Computed values

In experiments on Ag (Fm-3m), the volume is 17.05 Å³/atom (293 K, diffraction). revPBE predicts that 3C-silver has a cell volume per atom of 18.6 Å³ per atom.